Computed values

According to GW (G0W0@PBE), rutile stannic oxide (+2.4% biaxial strain in the (110) plane) has a computed energy gap of 1.6 eV. As measured, SnO2 (P42/mnm) has a band gap of 3.6 eV (n-type).
At the MACE-MPA-0 (machine-learned potential) level, trigonal B2 Ga1 N2 P1 [P3m1] (on the lattice of AlB2N2P) shows a Hill shear modulus of 92.68 GPa, a Young's modulus (Voigt–Reuss–Hill average) of 244.0 GPa, a stiffness matrix element C11 of 332.8 GPa, a stiffness matrix element C12 of 160.6 GPa, a stiffness matrix element C13 of 138.2 GPa and a stiffness matrix element C33 of 466.1 GPa.
At the PBEsol level, monoclinic Al3 As1 P1 Sb1 [Cm] shows a mean distance between the aluminum site and the 4 closest atoms of 2.498 angstrom.
At the vdW-DF-C09 level, marcasite-type RuSb2 [Pnnm] (-1.2% biaxial strain in the (001) plane) (remark: doubtful: the gap is so narrow that the bands may be crossed or inverted) shows a computed smallest valence-to-conduction band gap at the same k-point of 0.489 eV. In the lab, unstrained RuSb2 (orthorhombic marcasite-type, Pnnm) shows a smallest direct gap of 0.79 eV (single crystal, along c, infrared reflectivity).